First-principles data

* Li4GeS4 [Pnma, orthorhombic]: DFT-r2SCAN lattice constant a 14.066 Å, lattice constant b 7.741 Å, lattice constant c 6.178 Å; vs measured: a = 14.034, b = 7.755, c = 6.15 Å (diffraction, on the paper's own axes)
* beta-Na2S2: r2SCAN+D3 lattice constant a 4.415 Å, lattice constant c 10.077 Å; vs measured: a = 4.494, c = 10.228 Å (X-ray rotation and powder photographs)
* CdTe: DFT-PBE highest phonon at Γ with LO-TO splitting 154 cm⁻¹, LO phonon at Γ 154 cm⁻¹; vs measured: zone-centre LO phonon = 169 cm⁻¹ (zincblende)
* IrSi3 [P63mc, hexagonal]: optB86b-vdW formation energy 0.13 eV per atom
* zinc-blende AlP [F-43m, cubic]: PET-OMat, Reuss's bound at 300 K, on a structure that the potential relaxed and DFT didn't bulk modulus 81 GPa; vs measured: bulk modulus = 95 GPa
* columbite-type NiNb2O6: DFT-PBE spin moment of Ni 1.54 μB
* Zr3Al [Pm-3m, cubic]: revPBE+D3 bulk modulus 109 GPa
* half-Heusler YNiSb: vdW-DF3-opt2 formation energy -0.94 eV per atom
* 2H-MoSe2: revPBE (remark: it relaxed far from the starting structure) formation energy -0.64 eV per atom; vs measured: formation enthalpy = -234.4 kJ/mol (298 K, fluorine combustion calorimetry)
* ceria (CeO2) [Fm-3m, cubic], on the r2SCAN structure: CAM-B3LYP calculated least direct gap 6.81 eV; vs measured: smallest direct gap = 3.27 eV (cubic fluorite, powder, UV-vis absorption)
* zinc-blende BeSe [F-43m]: HSE06+D3 formation energy -0.93 eV per atom
* LiSrBO3 [P21/c], on the r2SCAN structure: PBE0 calculated band gap 6.97 eV; vs measured: LiSrBO3 (P21/c): optical gap = 5.81 eV (powder, sol-gel phosphor host, Gd-doped samples studied, diffuse reflectance)
* monoclinic InTaO4: revPBE+D3 isotropic shear modulus 68.9 GPa, isotropic Young's modulus 182 GPa, isotropic Poisson's ratio 0.322, elastic constant C11 245 GPa, elastic constant C12 141 GPa, elastic constant C13 139 GPa
* BaTe4O9 [C2/c, monoclinic]: DFT-HSE06 calculated least direct gap 4.50 eV
* L12 FePd3: vdW-DF2 formation energy -0.07 eV per atom; vs measured: formation enthalpy = -63.99 kJ/mol (high-temperature direct synthesis calorimetry)
* Rb5Li6B11O22 [C2, monoclinic]: HSE06+D3 formation energy -2.48 eV per atom
* scheelite-type PbWO4 [I41/a, tetragonal]: DFT-r2SCAN bulk modulus 76 GPa; vs measured: bulk modulus = 64 GPa (scheelite type, high-pressure unit-cell compression)
* BaHgSe2 [Pmc21, orthorhombic]: DFT (LDA) volume 29.1 Å³ per atom; vs measured: volume = 30.76 Å³/atom (153 K, diffraction)
* Na2SiO3 [Cmc21, orthorhombic]: r2SCAN+rVV10 volume 12.6 Å³ per atom; vs measured: volume = 12.58 Å³/atom (diffraction)
* rutile NiF2 [P42/mnm]: r2SCAN+U lattice constant a 4.663 Å, lattice constant c 3.072 Å; vs measured: a = 4.651, c = 3.084 Å (tetragonal)
* NaCl-type LiH: B3LYP electronic permittivity 3.68; vs measured: electronic permittivity = 3.6 (table mostly at 300 K)
* A15 Ti3Au: vdW-DF-cx volume 16.1 Å³ per atom; vs measured: volume = 16.54 Å³/atom (diffraction)
* α-Li2IrO3 [C2/m]: revPBE calculated band gap 0.24 eV; vs measured: band gap = 0.34 eV (optical conductivity onset)
* NaCrSi2O6 [C2/c, monoclinic]: revPBE+D3 volume 10.6 Å³ per atom; vs measured: volume = 10.47 Å³/atom (diffraction)